Measurements on unstrained C4CdHgN4S4 (I-4) find a highest zone-centre phonon of 2120 cm⁻¹ (FTIR absorption). When C<sub>4</sub>CdHgN<sub>4</sub>S<sub>4</sub> (space group I-4) (uniaxial strain ε = +3% along [100]) is calculated with DFT-PBEsol (remark: without LO-TO splitting), the highest zone-center phonon frequency is 2160 cm⁻¹. We ran SevenNet-l3i5 (machine-learned potential) on C<sub>2</sub>MoSi (space group P6<sub>3</sub>mc) (remark: without LO-TO splitting) and found that its highest zone-center phonon frequency is 911 cm⁻¹. We ran PET-MAD-S 1.6 (machine-learned potential) on V4WRu (space group Cmmm) (-2% biaxial strain in the (001) plane) (remark: without LO-TO splitting) and found that its highest zone-center phonon frequency is 344 cm⁻¹. When CoB (space group Pnma) (+1.6% biaxial strain in the (001) plane) is calculated with DFT-HSE06 (remark: without LO-TO splitting), the highest zone-center phonon frequency is 692 cm⁻¹.